BaGeIrO6 (space group No. 149); rev-vdW-DF2 (remark: not the ground state; doubtful); volume 15 Å³ per atom
Al3Fe2 (space group No. 164); PET-OMat-S (machine-learned potential) (remark: not the ground state); formation energy -0.2 eV per atom
Lu2S3 (space group Fddd), on the lattice of Y2S3; r²SCAN (remark: without LO-TO splitting); highest zone-center phonon frequency 299 cm⁻¹ [measured: Lu2S3 (R-3c): highest zone-centre phonon 312 cm⁻¹ (doped, highest Raman peak)]
Zr3RuCd2 (space group P4/mmm); PET-OMat-S (machine-learned potential) (remark: without LO-TO splitting); highest zone-center phonon frequency 215 cm⁻¹
RbCdP (space group P-6m2); M11; calculated band gap 4.7 eV
SeTe2 (space group No. 160), at 1.5 GPa; MN15; calculated smallest direct gap 1.802 eV
Nb2Ta (space group No. 12); r²SCAN; volume 18 Å³ per atom
Ca2MgNSb (space group No. 123); LDA (remark: without LO-TO splitting); highest zone-center phonon frequency 473 cm⁻¹
kesterite Ag2Se4SiZn; PET-MAD-S 1.6 (machine-learned potential); formation energy -0.5 eV per atom
Al3BNP3 (space group No. 25); PBEsol; calculated smallest direct gap 0.373 eV
Cu4MgZr (space group No. 216); r²SCAN (remark: without LO-TO splitting); highest zone-center phonon frequency 305 cm⁻¹
HfLi (space group P4/nmm); r²SCAN (remark: doubtful); mean Fermi velocity 3.739 10⁵ m/s
Ti2Pt2PbSi (space group R3m); TASK; calculated smallest direct gap 1.313 eV
In3LiSb2Te2 (space group No. 115); optB86b-vdW (remark: doubtful: the gap is so narrow that the bands may be crossed or inverted); calculated smallest direct gap 0.100 eV
cuprite (Cu2O), +3% shear strain between [110] and [001]; DD-r2SCANH; calculated smallest direct gap 1.767 eV [measured: unstrained Cu2O (Pn-3m): band gap 2.1 eV (298 K)]
Ca2OS (space group No. 166); PET-OMat-S (machine-learned potential); lowest optical phonon at the zone centre (negative if imaginary) 153.2 cm⁻¹; mean lattice thermal conductivity at 300 K 3.882 W/(m K); lattice thermal conductivity across the c axis at 300 K 3.358 W/(m K); lattice thermal conductivity along the c axis at 300 K 4.930 W/(m K); mean lattice thermal conductivity at 300 K with a single isotope of each element 3.917 W/(m K)
SSnTe (space group No. 24), -2% uniaxial strain along [100]; SevenNet-l3i5+D3(BJ) (machine-learned potential) (remark: doubtful: it relaxed to a cell whose proportions differ from the given one's by over 8%); energy relative to the unstrained cell 0.684 meV/atom; uniaxial stress, positive in tension -0.318 GPa
VTa2 (space group P-3m1), on the lattice of VMo2; r²SCAN; resistivity times mean free path, ρλ (in the basal plane) 5.115 10⁻¹⁶ Ω m²; resistivity times mean free path, ρλ (along c) 4.404 10⁻¹⁶ Ω m²
O8Zn2Zr3 (space group No. 12); SevenNet-0 (machine-learned potential); formation energy -2.6 eV per atom
AlCo3GaSr (space group No. 194); PBEsol; energy of mixing from SrCo3Ga2 and SrCo3Al2 in the P6/mmm structure 1.606 meV/atom; Poisson's ratio (Hill average) 0.274; longitudinal speed of sound in a polycrystal 5.439 km/s; transverse speed of sound in a polycrystal 3.033 km/s; elastic Debye temperature 406.1 K
CoNiPt2Si2 (space group No. 160), +0.75% biaxial strain in the (0001) plane; PBEsol; volume 13 Å³ per atom
MgO2Zn (space group No. 187), +1.6% uniaxial strain along [1-100]; r²SCAN; volume 11 Å³ per atom
CaCu2Zr (space group No. 123), on the lattice of CaZrIr2; HSEsol; calculated band gap 0.0 eV
CaSi3Zn (space group No. 107); WC; volume 18 Å³ per atom
Ag2AlGaSe2Te2 (space group No. 5); HSE06; formation energy -0.5 eV per atom
LaP2O4I (space group P4/mmm); r2SCAN+D3(BJ)-ATM; density of states within about 0.2 eV of the Fermi level 0.245 states/eV per atom
TaNi6In (space group P-6m2); PBEsol (remark: without LO-TO splitting); highest zone-center phonon frequency 283 cm⁻¹
CaNiSiGe2 (space group I4mm); PET-OMat-S (machine-learned potential); volume 18 Å³ per atom
Ge2N2O (space group No. 36); r2SCAN+D3(BJ) (remark: doubtful: it includes the strain energy of another functional's geometry); formation energy -0.7 eV per atom
La4Ti3O12 (space group R-3), +2.4% biaxial strain in the (11-20) plane; PET-OMat-S (machine-learned potential); energy relative to the unstrained cell 10.81 meV/atom; mean in-plane stress, positive in tension 5.409 GPa
Cd3Mg2S5 (space group No. 119); HSE06; calculated smallest direct gap 2.913 eV
tetragonal rutile O2Sn, +2% biaxial strain in the (100) plane; PET-OMAD-S+D3(BJ) (machine-learned potential) (remark: without LO-TO splitting); highest zone-center phonon frequency 727 cm⁻¹ [measured: unstrained O2Sn (rutile, P42/mnm): highest zone-centre phonon 776 cm⁻¹ (B2g Raman)]